Calculated properties

| Compound | Symmetry | System | measured | Theory | Remark | Result |
|---|---|---|---|---|---|---|
| Ca-Mg-La-Ga compound CaMgLa2Ga8 | P-4m2 | (1+1) SL | - | r2SCAN | - | volume 21 Å³/atom |
| Ti2SiGe | Pmc21 | (1+1) SL | - | MACE-MPA-0 (machine-learned potential) | - | shear modulus (Hill average) 78.37 GPa; Young's modulus (Hill average) 199.1 GPa; highest zone-centre vibration of the computed cell 353.3 cm⁻¹; Poisson's ratio (Hill average) 0.270; longitudinal speed of sound in a polycrystal 6.850 km/s; transverse speed of sound in a polycrystal 3.843 km/s |
| Ta-Mo-Fe compound Ta2MoFe | P4/mmm | - | - | HSE06 | - | net magnetic moment 0.3 μB/atom |
| Sr2La2LiCuS2Te4 | Amm2 | (1+1) SL | - | r2SCAN | - | formation energy -1.8 eV/atom |
| NbVCrAl | Ama2 | - | - | r2SCAN | - | density 6.424 g/cm³; mean distance to the nearest neighbour 2.461 Å; lattice constant a 4.910 Å; lattice constant b 6.641 Å; lattice constant c 7.066 Å; mean distance from Cr to its 14 nearest neighbours 2.838 Å |
| Ti2Pt | I4/mmm | - | - | LDA | doubtful: it includes the strain energy of another functional's geometry | formation energy -0.7 eV/atom |
| SnHgSe2 | - | sheet | - | EV93 | doubtful | electron affinity 3.8 eV |
| Mg2SiAl2 | P2/m | - | - | r2SCAN | - | volume 18 Å³/atom |
| GeSe2 | P21/c | - | GeSe2 (amorphous): density 4.16 g/cm³ (293 K) | HSE06+D3 | - | density 4.378 g/cm³; mean distance to the nearest neighbour 2.358 Å; lattice constant a 6.672 Å; lattice constant b 8.453 Å; lattice constant c 6.366 Å; β of the conventional cell 103.0 ° |
| Zr4TeSSe6 | Pm | - | - | revTPSS | doubtful: it includes the strain energy of another functional's geometry | formation energy -1.4 eV/atom |
| dichromium carbide | I4/mcm | - | - | r2SCAN | - | formation energy 0.2 eV/atom |
| K6OSe2 | P-3m1 | - | - | mTASK | doubtful | hole mass (harmonic mean over directions) 7.654 m_e |
| Mn2FeIr2CoAlGa | P-4m2 | 2 + 2 superlattice | - | HSE06 | - | net magnetic moment 1.5 μB/atom |
| Co-Fe-Al compound CoFeAl4 | P4/mmm | - | - | PBEsol | - | net magnetic moment 0.1 μB/atom |
| hafnium titanium sulfide HfTiS4 | P-6m2 | (1+1) SL | - | v2-sregTM | - | density of states within about 0.4 eV of the Fermi level 0.374 states/eV per atom |
| cubic calcium titanate | Pm-3m | - | CaTiO3 (Pnma): volume 11.18 Å³/atom (298 K, diffraction) | r2SCAN | - | volume 11 Å³/atom |
| AlInGa2As4 | Pm | 1 + 1 superlattice | - | HSE06 | - | density 4.979 g/cm³; mean distance to the nearest neighbour 2.478 Å; lattice constant a 7.085 Å; lattice constant b 4.088 Å; lattice constant c 7.094 Å; β of the conventional cell 109.5 ° |
| niobium molybdenum nitride NbMoN | P4/nmm | - | - | r2SCAN | - | formation energy -0.9 eV/atom |
| Ir-Sn-Pb compound IrSnPb | P4/mmm | (2+2) SL | - | PET-OMAD-S (machine-learned potential) | - | shear modulus (Hill average) 26.96 GPa; Young's modulus (Hill average) 74.33 GPa; Poisson's ratio (Hill average) 0.379; longitudinal speed of sound in a polycrystal 3.296 km/s; transverse speed of sound in a polycrystal 1.457 km/s; elastic Debye temperature 173.2 K |
| Ta4ReWCr2 | Pmm2 | - | - | TM | - | density of states within about 0.4 eV of the Fermi level 0.765 states/eV per atom |
| AlB2-type MgB2 | P6/mmm | - | - | r2SCAN | - | density of states within about 0.4 eV of the Fermi level 0.214 states/eV per atom |
| Sr-La-Co-Rh compound Sr2La2CoRh | C2/m | (2+2) SL | - | r2SCAN | - | volume 33 Å³/atom |
| MgZnC | P4/nmm | 1 + 1 superlattice | - | LDA | - | volume 12 Å³/atom |
| ZnSnAsP | I212121 | (1+1) SL | - | HSE06 | - | mean electron effective mass 0.07 m_e |
| ZrTiCl4Br4 | P-1 | (2+2) SL | - | r²SCAN+D3(BJ) | doubtful | hole mass (harmonic mean over directions) 1.459 m_e |
| Li2SiS3 | Cc | - | - | TASK | doubtful | mean electron effective mass 0.51 m_e |
| zirconium zinc nitride Zr2ZnN | Cmcm | - | - | PET-OMat-S (machine-learned potential) | - | volume 16 Å³/atom |
| Nb4C3 | R-3m | - | - | r²SCAN+SOC | - | density of states within about 0.4 eV of the Fermi level 0.318 states/eV per atom |
| Sn3Pb3Se2Te4 | Pm | - | - | HSE06 | - | density 7.099 g/cm³; mean distance to the nearest neighbour 2.982 Å; lattice constant a 7.747 Å; lattice constant b 4.459 Å; lattice constant c 11.14 Å; β of the conventional cell 90.15 ° |
| TaAu3Zn2 | P4/mmm | - | - | r2SCAN | - | volume 16 Å³/atom |
| MoWIrPt5 | Amm2 | 1 + 1 superlattice | - | TASK | - | density of states within about 0.4 eV of the Fermi level 0.685 states/eV per atom |
| AgAuIn4 | P-3m1 | 4 + 4 superlattice | - | r²SCAN+SOC | - | volume 23 Å³/atom |